* Cr3F8 (P2): r2SCAN max. atomic moment 3.00 Bohr magnetons, net magnetization 0.32 T, energy by which FM order is favored over the best competing order -8 meV per magnetic atom
* Li2MoTcO6 (R3): r2SCAN+U max. atomic moment 1.44 Bohr magnetons, net magnetization 0.00 T, energy by which FM order is favored over the best competing order -75 meV per magnetic atom
* CoWCl5 (R3m): r2SCAN+U+rVV10 max. atomic moment 2.55 Bohr magnetons, net magnetization 0.00 T, energy by which FM order is favored over the best competing order -98.7 meV per magnetic atom
* monoclinic Mn5C2 (C2/c, #15): r2SCAN max. atomic moment 3.01 Bohr magnetons, net magnetization 0.20 T, Fermi-level spin polarization magnitude 13 %, energy by which FM order is favored over the best competing order -97 meV per magnetic atom
* RbAgCuF5 (C2/c): r2SCAN+rVV10 max. atomic moment 1.04 Bohr magnetons, net magnetization 0.00 T, Fermi-level spin polarization magnitude 0.0 %, energy by which FM order is favored over the best competing order -13 meV per magnetic atom
* Sr2CoO3Cl (I4mm): HSE06 max. atomic moment 2.79 Bohr magnetons, net magnetization 0.00 T, energy by which FM order is favored over the best competing order -190 meV per magnetic atom [expt.: Sr2CoO3Cl (P4/nmm): ordered moment = 2.82 μB (for Co, 3 K, neutron powder diffraction)]
* cubic RbCoCl3 (Pm-3m, #221): HSE06 max. atomic moment 2.71 Bohr magnetons, net magnetization 0.00 T, energy by which FM order is favored over the best competing order -27 meV per magnetic atom [expt.: RbCoCl3 (P63/mmc): ordered moment = 3.19 μB (for Co, give or take 0.14, the moment's component along c, at 1.5 K, by neutron diffraction, on a powder)]
* BaLaRu2O6 (Cmmm): r2SCAN (remark: the magnetic order is undecided) max. atomic moment 0.85 Bohr magnetons, net magnetization 0.28 T, Fermi-level spin polarization magnitude 97 %, energy by which FM order is favored over the best competing order 4 meV per magnetic atom